## AgSbS in C2/m, No. 12
r2SCAN results
remark: doubtful: the gap is so narrow that the bands may be crossed or inverted
computed Eg: 0.1 eV

## AgAl3Bi2Te2 in P-4m2, No. 115
LDA results
computed Eg: 0.0 eV

## CdLaY in Cmcm, No. 63
HSE03+SOC results
computed Eg: 0.0 eV

## ZrNbZn6 in P4/mmm, No. 123
optB86b-vdW results
computed Eg: 0.0 eV

## AgBS2 in I-42d, No. 122
rMS-RPBEl results
computed Eg: 2.3 eV

## LaGeS in P4/nmm, No. 129
HISS results
computed Eg: 0.0 eV

## chalcopyrite AgAlSe2
r2SCAN results
computed Eg: 1.8 eV
observed: band gap = 2.55 eV

## CdSnSSe in P-6m2, No. 187
HISS+SOC results
computed Eg: 0.6 eV